Computed values

compound; symmetry; case; theory; volume [Å³ per atom]; observed
Ca4PdO6; R-3c, no. 167; -1.2% biaxial strain parallel to (0001); LAK; 13; -
CdHgZn2Se4; P3m1; P3m1 order with 10% unlike pairs; PET-OMAD-S (machine-learned potential); 25; -
HfTi2SiO8; Pmmm, no. 47; at 7.5 gigapascals; PET-OMat-S (machine-learned potential); 10; -
K2HgNiF6; Fm-3m; -; PBE+U; 16; -
Sb2AlGaN4; Pm, no. 6; -; DFT (PBE); 15; -
HfSnS4; P3m1, no. 156; -; r2SCAN+D3(BJ); 23; -
B1 ZrN; -; -; DFT (PBE); 12; volume 11.99 Å³/atom (diffraction)
AlB7N8; P-6m2, no. 187; at 2 gigapascals; r2SCAN+D3(BJ); 9; -
SrCa3O4; R-3m, no. 166; -; DFT (PBE); 15; -
NaHg2; Fd-3m, no. 227; -; r2SCAN meta-GGA; 26; NaHg2 (P6/mmm): volume 23.58 Å³/atom (diffraction)
Mn3Fe8Co; R32, no. 155; -; MEAM (force field); 12; -
ScAl5N6; C2/m; -1% uniaxial strain along [010]; PET-OMat-S+D3(BJ) (machine-learned potential); 9; -
HfWB2; Amm2, no. 38; -; MACE-MPA-0 (machine-learned potential); 11; -
Mn3Fe3Ge2; P-6m2, no. 187; uniaxial strain ∥ [0001]: -4.5%; DFT (PBEsol); 11; -
wurtzite AlN; P63mc; -; r2SCAN meta-GGA; 10; volume 10.43 Å³/atom (diffraction)
CdHgTe2; R3m, no. 160; -; PET-OMat-S (machine-learned potential); 37; -
InGaO3; R3c, no. 161; -; PW91; 12; InGaO3 (P63/mmc): volume 11.42 Å³/atom (diffraction)
Ta2NbGe3Si3; C2, no. 5; uniaxial strain ∥ [100]: +1%; PET-OMat-S (machine-learned potential); 16; -
W4Se7Te; Cm, no. 8; uniaxial strain ∥ [010]: +0.8%; GFN1-xTB (tight binding); 19; -
orthorhombic GeTe; -; +2% biaxial strain parallel to (001); rev-vdW-DF2; 28; unstrained GeTe (Fm-3m): volume 26.81 Å³/atom (diffraction)
CsCdI3; Pm-3m, no. 221; -; BLYP; 48; -
Nb3Mo3AgAl; Pmm2, no. 25; uniaxial strain ∥ [010]: -1.2%; r2SCAN meta-GGA; 16; -
Pd6GeSi2; P-6, no. 174; +3% biaxial strain parallel to (0001); DFT (PBE); 15; -
Al2PSb; R3m, no. 160; +0.5% biaxial strain parallel to (0001); DFT (PBE); 25; -